First-principles data

thortveitite-type indium disilicate, [001] axis strained uniaxially by +2% by PET-MAD-S 1.6 (machine-learned potential) (remark: without LO-TO splitting) -> highest zone-center phonon 1114 cm-1 [experiment: unstrained In2Si2O7 (C2/m): highest zone-centre phonon 1175 cm⁻¹ (infrared spectroscopy)]
monoclinic Ca2Co2Ge2C (C2/m, #12) by DFT (r2SCAN) -> density of states within about 0.2 eV of the Fermi level 0.548 states/eV per atom
cubic MgYIr4 (F-43m, #216) by DFT-PBEsol (remark: doubtful) -> resistivity at 300 K 173.8 μΩ cm
rhombohedral ordered Ga0.2Al0.8N (R3m, #160) by DFT-PBEsol (remark: without LO-TO splitting) -> highest zone-center phonon 838 cm-1
CoPtSi4 (P4/mmm) by AM05 (remark: doubtful) -> density of states within about 0.4 eV of the Fermi level 0.250 states/eV per atom
rhombohedral Rb2InBiI6 (R3, #146), at 3 GPa by DFT-PBEsol -> density 5.461 g/cm³, mean distance to the nearest neighbour 3.112 Å, shortest distance from I to its first shell of neighbours 2.984 Å, longest distance from I to its first shell of neighbours 3.159 Å, change in volume -17.82 %
RbAsTe2 (R3m) by LDA (VWN) -> calculated smallest direct gap 0.923 eV
COS (R3m), at 1.5 GPa by HSE06+D3 -> calculated band gap 5.86 eV
orthorhombic LaYCu2In6 (Amm2, #38) by hybrid DFT (HSE06) -> density of states within about 0.2 eV of the Fermi level 0.202 states/eV per atom
cubic MgTi3C (Pm-3m, #221) by DFT (r2SCAN) -> density of states within about 0.2 eV of the Fermi level 0.556 states/eV per atom, Drude plasma energy (mean over directions) 3.417 eV, resistivity times mean free path, ρλ (mean over directions) 14.76 10⁻¹⁶ Ω m²
NaMgBN2 (I-4m2), -1.5% uniaxial strain along [001] by DFT (r2SCAN) -> static dielectric constant 5.7
4H-ZnS (P63mc), at 5 GPa by DD-RSH-CAM -> calculated band gap 4.22 eV [experiment: ZnS (4H, P63mc) at ambient pressure: band gap 3.85 eV]
CaHfTiPt2 (I-4m2) by hybrid DFT (HSE06) -> formation energy -0.90 eV/atom
trigonal Co2ZnGe2 (P-3m1, #164) by DFT (r2SCAN) -> volume 13.2 Å³/atom
Zr3NiO (Cmcm), +1.5% biaxial strain in the (010) plane by WC -> density of states within about 0.2 eV of the Fermi level 0.700 states/eV per atom
tetragonal GeSi2 (I-4m2, #119), (001) biaxial strain, ε = -3% by DFT (r2SCAN) -> strain normal to the (001) plane 2.152 %